Calculated properties

Formula & Space group & observed & Method & Result \\
\hline
CuPd$_{4}$V & No. 47 & - & r2SCAN & C44 88.2 GPa; C55 29.5 GPa; C66 98.5 GPa \\
Ca$_{2}$O$_{6}$TiV & No. 12 & - & r2SCAN+U & effective hole mass parallel to b 3.6 mₑ; effective hole mass along the crystallographic c axis 6.9 mₑ \\
CuO$_{5}$OsPb & No. 15 & - & r2SCAN+U & cell volume per atom 13.6 A^3/atom \\
SrCaPt10 & Pmmm & - & r2SCAN & mean Bader atomic volume of strontium 16.9 Å³; mean Bader atomic volume of calcium 13.2 Å³; mean Bader atomic volume of platinum 19.1 Å³ \\
Cu$_{6}$MnSe$_{8}$Ta & No. 216 & - & r2SCAN shifted to the HSE06 gap & absorption coefficient at 589 nm from direct transitions 8.3 per μm; η$_{max}$ of an ideal 0.5 μm thick solar cell (direct transitions only) 15.9 % \\
Cl$_{8}$InNaPb$_{2}$ & No. 10 & - & r2SCAN with spin–orbit coupling & spin-splitting energy ΔE (VB) 0.00 meV; valence-band spin-splitting constant 0.00 eV Å; spin splitting of the conduction band 0.00 meV; linear spin-splitting coefficient of the conduction band 0.00 eV Å \\
Au$_{4}$MgY & No. 12 & - & r2SCAN & cell volume per atom 19.4 A^3/atom \\
Cu$_{4}$Ni$_{3}$Zn$_{2}$ & No. 12 & - & r2SCAN & Ni 3d PDOS per atom integrated over occupied states 9.0; normalized first moment of the occupied Ni 3d projected density of states about E$_{F}$ -1.52 eV; Cu 3d PDOS per atom integrated over occupied states 9.8; normalized first moment of the occupied Cu 3d projected density of states about E$_{F}$ -3.19 eV; Zn 3d PDOS per atom integrated over occupied states 10; normalized first moment of the occupied Zn 3d projected density of states about E$_{F}$ -7.54 eV \\
Cl$_{3}$Cs$_{2}$ISn & No. 107 & - & r2SCAN+rVV10 & average QTAIM charge of Cs 0.86 e; average QTAIM charge of Sn 1.28 e; average QTAIM charge of I -0.73 e; average QTAIM charge of Cl -0.76 e \\
CuPdSn$_{2}$Sr & No. 119 & - & r2SCAN & density of electronic states at ε$_{F}$ 0.45 per eV per atom \\
ordered YTe$_{0.25}$Se$_{0.75}$ & No. 194 & - & r2SCAN+rVV10 & unscreened intraband plasma energy 2.72 eV; minimum Drude plasma frequency over polarization directions 2.13 eV; lowest volume plasmon energy E$_{p}$ 15.43 eV; plasmonic quality factor −ε$_{1}$/ε$_{2}$ at 633 nm 1.8; total solar absorptance of an opaque surface 38 %; VLT (10 nm film) 70 % \\
Br$_{3}$OPa & No. 12 & - & r2SCAN+rVV10 & n-type DOS effective mass 29 mₑ; 300 K effective density of conduction-band states N$_{C}$ 4e+21 cm⁻³; energy difference between the first and second conduction bands 0.00 eV; m$_{h}$ 2.1 mₑ; hole density-of-states effective mass 3.4 mₑ; effective density of states in the valence band at 300 K 1.6e+20 cm⁻³ \\
As$_{2}$Pd & No. 58 & As2Pd (Pa-3): volume = 17.81 Å³/atom (diffraction) & r2SCAN & cell volume per atom 18.8 A^3/atom \\
BCoMo & No. 62 & - & r2SCAN & C11 555 GPa; C12 252 GPa; C13 174 GPa; C22 513 GPa; C23 222 GPa; C33 592 GPa \\
Ti$_{2}$Zn$_{3}$ & No. 83 & - & r2SCAN & C11 160 GPa; C12 74.8 GPa; C13 94.2 GPa; C33 136 GPa; C44 85.6 GPa; C66 50.0 GPa \\
P3N3Br3F3 & Cmc21 & - & r2SCAN+rVV10 & electron mass parallel to the a-axis 1.1 mₑ; electron effective mass along [001] 1.2 mₑ; electron effective mass along b 1.2 mₑ \\
CoMoPoO6 & P21212 & - & r2SCAN+U+rVV10 & electron mass parallel to the a-axis 1.0 mₑ; electron effective mass along b 1.2 mₑ; electron effective mass along [001] 10 mₑ \\
AuInPr & No. 189 & - & r2SCAN & density of electronic states at ε$_{F}$ 0.48 per eV per atom \\
CaIrSn$_{2}$ & No. 63 & - & r2SCAN & Re ε$_{r}$ at 633 nm wavelength 3.9; imaginary part of the dielectric function at 633 nm 15 \\
AuCr4S8 & F-43m & - & r2SCAN & Au-site μ$_{spin}$ magnitude (incl. SOC) 0.19 μ_B; Cr-site μ$_{spin}$ magnitude (incl. SOC) 2.57 μ_B; S-site μ$_{spin}$ magnitude (incl. SOC) 0.17 μ_B; net spin magnetisation including spin-orbit coupling 9.61 μB per formula unit \\
C$_{14}$H$_{17}$F$_{2}$NO$_{4}$ & No. 2 & - & r2SCAN+rVV10 & electron band mass 23.00 mₑ \\
ZrSiTe & P4/nmm & - & r2SCAN+rVV10 & density of electronic states at ε$_{F}$ 0.21 per eV per atom \\
Ba$_{3}$Ge$_{4}$P$_{6}$ & No. 11 & - & r2SCAN+rVV10 & centroid of the occupied P 3p PDOS (E$_{VBM}$ = 0) -2.37 eV \\
Na2BaNb2O7 & Imm2 & - & r2SCAN shifted to the HSE06 gap & refractive index extrapolated to infinite wavelength 2.03; electronic contribution to the dielectric constant 4.10; real refractive index (589 nm) 2.08; optical anisotropy Δn in the long-wavelength limit 0.070; birefringence at 589 nm 0.078; Abbe number 26 \\